Simulation summary

r²SCAN+SOC gives Cu6ZrSc (P4/mmm) an energy of formation of 0.1 eV/atom.

MACE-MPA-0 (machine-learned potential) gives Ba3SrHf2S8 (C2) an energy of formation of -1.9 eV/atom.

HSE predicts that Mg2B (R-3m) (remark: doubtful: it includes the strain energy of another functional's geometry) has an energy of formation of 0.0 eV/atom.

HSE predicts that Zn2SrBa2 (P-3m1) has an energy of formation of -0.1 eV/atom.

PET-OMAD-S (machine-learned potential) predicts that CaPbScIn (F-43m) has an energy of formation of -0.4 eV/atom.

r²SCAN predicts that ScInNa2S4 (P-3m1) has an energy of formation of -1.6 eV/atom.

r²SCAN gives PdPt3 (Pm-3m) an energy of formation of 0.0 eV/atom.

HSE06+D3(BJ) predicts that Au2CS3 (P2_1/m) has an energy of formation of 0.2 eV/atom.

HSE predicts that AuFePd2 (P4/mmm) (remark: doubtful: it relaxed to a cell whose proportions differ from the given one's by over 8%) has an energy of formation of -0.3 eV/atom.

SCAN+rVV10 predicts that NbSrNO2 (P4mm) has an energy of formation of -2.6 eV/atom.

rev-vdW-DF2 predicts that PbSr4Se5 (I4/m) (remark: doubtful: it includes the strain energy of another functional's geometry) has an energy of formation of -1.8 eV/atom.

r²SCAN gives CoSr2O3 (Immm) an energy of formation of -2.4 eV/atom.

r²SCAN predicts that Cu3Ga2LaO6 (C2/m) has an energy of formation of -1.8 eV/atom.

SevenNet-0 (machine-learned potential) gives barium stannate (R-3c) an energy of formation of -2.2 eV/atom.

rev-vdW-DF2 gives GaScN2 (Pmmn) (remark: doubtful: it includes the strain energy of another functional's geometry) an energy of formation of -1.1 eV/atom.

In experiments on MgPt3 (Pm-3m), the formation enthalpy is -178 kJ/mol, or -0.4612 eV/atom (powder, 298 K, solution calorimetry in tin). GGA-PBEsol predicts that MgPt3 (Cmmm) has an energy of formation of -0.5 eV/atom.